DFT results

RuCu8 in I4/mmm, at 6 GPa; HSE; volume per atom: 11.7 Å³/atom
Ge3InGaTe6 in R3m; LDA; volume per atom: 26.7 Å³/atom
dicalcium silicide (Ca2Si) in #225; WC; volume per atom: 29.8 Å³/atom
ordered Ga0.6Al0.4P0.6Sb0.4 in #44; r²SCAN+D3(BJ); volume per atom: 23.2 Å³/atom
Ba2ScO3 in Immm; HISS; volume per atom: 18.2 Å³/atom
Hg3LaSi in #42; SOGGA; volume per atom: 22.5 Å³/atom
Ca3Cu2Mg in #123; LDA; volume per atom: 23.5 Å³/atom
hexagonal tricobalt nitride; r²SCAN+rVV10; volume per atom: 9.4 Å³/atom
platinous sulfide (PtS) in #131, -1% strain applied along the [100] axis; LDA; volume per atom: 17.9 Å³/atom; vs experiment: unstrained PtS (P42/mmc): volume 18.36 Å³/atom (diffraction)
Al3CoGeSc3Si in #174; TM; volume per atom: 16.3 Å³/atom
SeSnTe in #164; rVV10; volume per atom: 29.3 Å³/atom
Ba2CaO6Sr3 in #12; rigid-ion Morse (force field); volume per atom: 17.6 Å³/atom
Al2CdSe3Te in #1; BEEF-vdW; volume per atom: 28.9 Å³/atom
GaMg6Sn in #123; HSE03; volume per atom: 21.4 Å³/atom
L10 MnPd in #123; PET-OMat-S (machine-learned potential) (remark: doubtful: it relaxed to a cell whose proportions differ from the given one's by over 8%); volume per atom: 15.2 Å³/atom; vs experiment: volume 14.84 Å³/atom (diffraction)
AgI4Rb2Tl in #10; HSE; volume per atom: 45.2 Å³/atom